DFT results

MACE-MPA-0 (machine-learned potential) run on Zr2YKO6 (P4/mmm) finished: volume = 14 Å³ per atom
LDA (VWN) run on HfTe2 (P-3m1), at 8 GPa finished: calculated band gap = 0.0 eV
GW (G₀W₀@PBE) run on GaAlN2 (R3m) finished: calculated band gap = 4.1 eV
GGA-PBE run on Ni3PtSi4 (R3), (0001) plane strained biaxially by -4.5%, remaining dimensions unchanged finished: density of states within about 0.2 eV of the Fermi level = 0.373 states/eV per atom, energy relative to the unstrained cell = 68.49 meV/atom, mean in-plane stress, positive in tension = -21.84 GPa
PET-OMAD-S (machine-learned potential) run on GaInNSb (Pmc21), -1% [001] uniaxial strain finished: energy relative to the unstrained cell = 0.719 meV/atom, uniaxial stress, positive in tension = -1.088 GPa
r²SCAN run on SnSeTe, sheet, +3.6% biaxial strain in its plane finished: mean in-plane stress, positive in tension = 2.241 N/m
HSE06@PBE run on zinc-blende AlAs (F-43m), -2% biaxial strain in the (001) plane finished: calculated smallest direct gap = 2.646 eV [lab value: unstrained AlAs (F-43m): smallest direct gap = 3.13 eV (Γ point)]
LDA run on W2MoSe9 (Cmmm) finished: density of states within about 0.4 eV of the Fermi level = 0.812 states/eV per atom
GGA-PBEsol run on B2 YRh (Pm-3m) (remark: doubtful) finished: density of states within about 0.2 eV of the Fermi level = 0.522 states/eV per atom, mean Fermi velocity = 4.915 10⁵ m/s
GGA-PBEsol run on ordered Tl2CTe0.5Se0.5 (R3m) finished: density = 8.581 g/cm³, mean distance to the nearest neighbour = 2.410 Å, lattice constant a = 4.036 Å, lattice constant c = 86.28 Å, mean distance from the Tl site to its first shell of neighbours = 2.327 Å
GGA-PBEsol run on wurtzite gallium phosphide (P63mc) finished: elastic constant C33 = 188.7 GPa, elastic constant C44 = 42.45 GPa
GGA-PBE run on GaBP2 (R3m) finished: elastic constant C13 = 43.62 GPa, elastic constant C33 = 266.3 GPa, elastic constant C44 = 72.02 GPa, Poisson's ratio (Hill average) = 0.197, Vickers hardness (empirical estimate) = 11.77 GPa, longitudinal speed of sound in a polycrystal = 7.498 km/s
SevenNet-l3i5 (machine-learned potential) run on CuZnMg (Imma), +2.4% [100] uniaxial strain finished: energy relative to the unstrained cell = 1.961 meV/atom, uniaxial stress, positive in tension = 1.663 GPa
optB88-vdW run on BN (boron nitride) (Fmm2), (010) biaxial strain, ε = -3.6% (remark: without LO-TO splitting) finished: top optical phonon = 1568 cm⁻¹ [lab value: unstrained BN (hexagonal, AA' stacking, P63/mmc): highest zone-centre phonon = 1366 cm⁻¹ (Raman spectroscopy)]
SevenNet-l3i5 (machine-learned potential) run on ordered Ge0.25Si0.75 (Fmm2) finished: lowest optical phonon at the zone centre (negative if imaginary) = 152.4 cm⁻¹
PET-OMat-S (machine-learned potential) run on AuCdSn2 (P-3m1), -3% biaxial strain in the (10-10) plane finished: volume = 26 Å³ per atom